Task: estimate the SCAN result for Co3Pt2Si10 [I4/mmm].
Answer: density of states N(E) averaged over approximately EF ± 0.4 eV 0.219 states/eV per atom

Q: What does PET-MAD-S 1.6 (machine-learned potential) give for Sn2SSe [R-3m]?
A: The mean atomic volume is 26 Å^3/atom.

Task: estimate the GGA-PBE result for Ag3In4Bi [#6].
Answer: density of states N(E) averaged over approximately EF ± 0.2 eV 0.362 states/eV per atom

Q: What does PET-OMAD-S (machine-learned potential) give for Ti4HfCN4 [#160] (under biaxial strain of -0.75% in the (0001) plane)?
A: The mean atomic volume is 10 Å^3/atom.

Task: estimate the GGA-PBEsol result for Sr3Ge2As4 [#14] (under biaxial strain of +1% in the (001) plane).
Answer: calculated band gap Eg 0.7 eV

Task: estimate the GGA-PBEsol result for In4Al2N4AsP [#8] (+1% uniaxial strain parallel to [010]).
Answer: mean atomic volume 17 Å^3/atom

Q: What does LDA give for NaLaZr2O6 [#123] (pressurized to 2 GPa)?
A: The mean atomic volume is 13 Å^3/atom.

Task: estimate the GGA-PBEsol result for SnSeN2S [I-4m2].
Answer: formation energy 0.6 eV/atom

Experimentally, Cu2S (α) has a formation enthalpy of -79.5 kJ/mol (298.15 K).
Task: estimate the GGA-PBEsol result for Cu2S [#224].
Answer: formation energy 0.0 eV/atom

Task: estimate the GGA-PBEsol result for Hf4WC5 [#166] (ε = +2.4% along [0001], all other strain components zero).
Answer: density of states N(E) averaged over approximately EF ± 0.2 eV 0.193 states/eV per atom, strain-induced change in total energy 10.70 meV per atom and applied uniaxial stress (σ > 0 for tension) 12.18 GPa

Q: What does GGA-PBEsol give for GaAlN2 [#156]?
A: The K0 is 196 GPa.

Task: estimate the AM05 result for ferroelectric LiNbO3 [R3c] (-3% uniaxial strain along [1-100]).
Answer: harmonic mean of the directional hole effective masses 1.894 m_0

Q: What does HSE06@PBE give for an atomically thin sheet of GeSb2Te4 (remark: doubtful)?
A: The ionization potential (IP) is 5.2 eV.

Q: What does LDA give for CdZnSSe [#156]?
A: The mean atomic volume is 23 Å^3/atom.

Experiment gives Si (P63/mmc) a highest zone-centre phonon of 516 cm⁻¹ (4-layer polytype, powder, Raman at room temperature).
Task: estimate the GFN1-xTB (tight binding) result for lonsdaleite Si (remark: without LO-TO splitting).
Answer: highest-frequency Γ mode without LO–TO splitting 439 cm-1

Task: estimate the LDA result for TiMo2NbS8 [#156].
Answer: density of states N(E) averaged over approximately EF ± 0.4 eV 0.299 states/eV per atom

In the lab, Ca2VN3 (C2/c) at ambient pressure shows a volume of 14.09 Å³/atom (293 K, diffraction).
Q: What does GGA-PBEsol give for Ca2VN3 [#15] (pressurized to 2 GPa)?
A: The mean atomic volume is 13 Å^3/atom.

Q: What does r²SCAN give for RbLiAu2 [#123] (pressurized to 2 GPa)?
A: The density of states N(E) averaged over approximately EF ± 0.2 eV is 0.183 states/eV per atom.

In experiments on unstrained AlAs (F-43m), the smallest direct gap is 3.13 eV.
Task: estimate the HSE06@PBE result for zinc-blende AlAs (+4.5% shear, axes [110] and [001]).
Answer: calculated Eg (direct) 2.508 eV

Q: What does GGA-PBEsol give for Mo6Al7 [#166]?
A: The mean atomic volume is 15 Å^3/atom.

Q: What does LDA give for WMoSe4 [#187]?
A: The mean atomic volume is 20 Å^3/atom.

Measurements on Cs2LiYCl6 (Fm-3m) at ambient pressure find a volume of 28.82 Å³/atom (diffraction).
Q: What does GGA-PBE give for elpasolite Cs2LiYCl6 (pressurized to 3 GPa)?
A: The mean atomic volume is 27 Å^3/atom.

Q: What does rSCAN give for La2RuVO6 [#123] (remark: doubtful)?
A: The calculated band gap Eg is 0.0 eV.

Q: What does GGA-PBEsol give for TiSn3S4Te4 [#12]?
A: The mean atomic volume is 27 Å^3/atom.